Computed values

Task: estimate the PBEsol result for the neutral V(N) defect (next to 1 Ge) in Ge1 Mg1 N2 (P3m1, no. 156) (36 atoms per supercell) (remark: doubtful).
Answer: total spin magnetic moment of the cell 0.103 μ_B and highest spin moment of any atom 0.003 μ_B

Q: What does PBE give for B4 N3 P1 (Cm, no. 8)?
A: The aggregate compressional wave velocity VP is 13.77 km s⁻¹, the transverse acoustic velocity vT in polycrystalline form is 8.886 km s⁻¹ and the Debye temperature from elastic constants is 1494 K.

Task: estimate the PW91 result for a (10-10)-oriented hcp Ru surface (11.8 Å slab).
Answer: calculated energy gap 0.00 eV
Experiment gives bulk Ru (P63/mmc) a band gap of 0 eV (a metal, no gap).

Q: What does PBEsol give for a (100)-oriented ordered In0.5Ga0.5As surface (Pmn2_1, no. 31) (8.3 Å slab)?
A: The surface formation energy is 0.49 J m⁻².

Q: What does HSE06 give for 1T-HfSe2 (P-3m1)?
A: The calculated direct gap Eg,dir is 2.130 eV.
Experiment gives it a smallest direct gap of 2.02 eV (1T, reflectivity).

Task: estimate the revPBE result for ordered ZnSe0.25S0.75 (P-43m, no. 215).
Answer: energy of mixing ΔE_mix (reference states: ZnS and ZnSe, both in space group F-43m) 8.134 meV per atom

Task: estimate the SevenNet-0 (machine-learned potential) result for Hf1 N3 Ti2 (R32, no. 155).
Answer: transverse acoustic velocity vT in polycrystalline form 3.841 km s⁻¹ and Debye temperature from elastic constants 582.4 K

Q: What does PBE give for the (11-20) surface of BaCd2Sb2 (P-3m1) (7.3 Å film)?
A: The mean distance to the closest neighbouring atom is 2.997 Å, the vertical distance between the film's topmost and bottommost nuclei is 5.220 Å and the minimum nearest-neighbour distance is 2.869 Å.

Q: What does PBE give for Yb4SO3 (Pm-3m) (remark: doubtful)?
A: The mean atomic volume is 16.1 Å³ per atom.

Q: What does PBEsol give for a (10-10)-oriented trigonal Li2ZrF6 surface (12.9 Å slab)?
A: The surface formation energy is 0.28 J m⁻².

Q: What does HSEsol give for Cl5 Cs2 I1 Pb1 Sn1 (Pmmm, no. 47)?
A: The calculated energy gap is 1.85 eV.

Q: What does revPBE give for Pt (Fm-3m, no. 225) (remark: doubtful)?
A: The DOS within ~0.4 eV of EF is 1.546 states/eV per atom.

Q: What does PET-OMat-S (machine-learned potential) give for As3 Fe4 S4 Sb1 (P1, no. 1)?
A: The shear modulus (VRH average) is 100.3 GPa, the E_Hill is 246.8 GPa, the maximum phonon frequency at Γ (simulation cell) is 472.4 cm⁻¹, the energy of mixing ΔE_mix (reference states: FeSbS and FeAsS, both in space group P21/c) is 17.30 meV per atom, the isotropic Poisson ratio (VRH) is 0.230 and the aggregate compressional wave velocity VP is 6.675 km s⁻¹.

Q: What does PBEsol give for the (100) surface of W2CoPtP2 (Pmn21) (7.9 Å film)?
A: The WF is 5.12 eV.

Q: What does PET-MAD-S 1.6 (machine-learned potential) give for a (111)-oriented Bi1 Mg3 surface (Pm-3m, no. 221) (7.9 Å slab)?
A: The surface formation energy is 0.49 J m⁻².

Task: estimate the LDA result for Pd (Fm-3m, no. 225).
Answer: mean atomic volume 14.1 Å³ per atom
In the lab, Pd (Fm-3m) shows a volume of 14.71 Å³/atom (diffraction).

Q: What does PBEsol give for the (11-20) surface of HfWN2 (P-6m2) (8.8 Å film)?
A: The mean distance to the closest neighbouring atom is 2.110 Å, the vertical distance between the film's topmost and bottommost nuclei is 7.475 Å and the minimum nearest-neighbour distance is 1.998 Å.

Task: estimate the PBEsol result for a (11-20)-oriented Hf1 Mo1 N2 surface (P-6m2, no. 187) (7.2 Å slab).
Answer: WF 3.21 eV

Q: What does PBE give for a (001) slab of galena (PbS) (8.9 Å slab)?
A: The calculated energy gap is 0.94 eV.
As measured, bulk PbS (Fm-3m) has a band gap of 0.41 eV (direct).

Task: estimate the GLLB-SC result for ordered ZnS0.8Se0.2 (Cm, no. 8).
Answer: calculated energy gap 3.29 eV

Q: What does r²SCAN give for Hg5 Se3 Te3 Zn1 (Cm, no. 8)?
A: The mean interatomic distance between mercury and its 4 nearest neighbouring atoms is 2.756 Å.

Q: What does r2SCAN+D3(BJ) give for a sheet of Bi2 Te3 (R-3m, no. 166) (1 ML)?
A: The ionisation energy is 5.59 eV.
Experiment gives Bi2 Te3 (R-3m) an ionisation energy of 5.3 eV (photoemission threshold).

Task: estimate the LDA result for the (11-20) surface of NiZnSe2 (R-3m) (5.4 Å film).
Answer: WF 5.02 eV

Q: What does HSEsol give for the (11-20) surface of LuCuNI (P3m1) (3.7 Å film)?
A: The ionisation energy is 5.00 eV.

Task: estimate the PBE result for a (101)-oriented Cu2 Se2 Tl1 surface (I4/mmm, no. 139) (7.3 Å slab).
Answer: WF 5.24 eV

Task: estimate the RPBE+D3 result for As1 Be1 K4 P1 (R3m, no. 160) (remark: doubtful).
Answer: hole conductivity effective mass (directional harmonic mean) 2.838 m₀

Task: estimate the PBEsol result for a (100)-oriented Al1 Ga1 S3 surface (C2/m, no. 12) (22.7 Å slab).
Answer: surface formation energy 0.16 J m⁻²

Q: What does AM05 give for the neutral V(C) defect (site 1 of 3) in C3 Ge2 Si4 Sn1 (Cm, no. 8) (supercell size: 30 atoms, reference: pure elements) (remark: doubtful: it includes the strain energy of another functional's geometry)?
A: The energy of formation is 1.46 eV.

Q: What does PET-OMAD-S (machine-learned potential) give for the neutral V(W) defect (next to 2 Se, 4 Te and 2 W) in ordered W0.5Mo0.5Se0.25Te1.75 (Pm, no. 6) (supercell size: 24 atoms, reference: pure elements) (remark: doubtful: it includes the strain energy of another functional's geometry)?
A: The energy of formation is 1.82 eV.

Task: estimate the PBEsol result for the (101) surface of FeCu4Al5 (P4/mmm) (11.5 Å film) (remark: doubtful).
Answer: surface formation energy 1.84 J m⁻²

Q: What does PBE+D3(BJ) give for a neutral S vacancy (site 4 of 4) in W3MoS4Te4 (Pm) (24-atom cell)?
A: The DOS within ~0.4 eV of EF is 0.376 states/eV per atom.

Task: estimate the MACE-MPA-0 (machine-learned potential) result for a (010)-oriented As2 Ga3 Sb1 surface (Imm2, no. 44) (12.4 Å slab).
Answer: surface formation energy 0.56 J m⁻²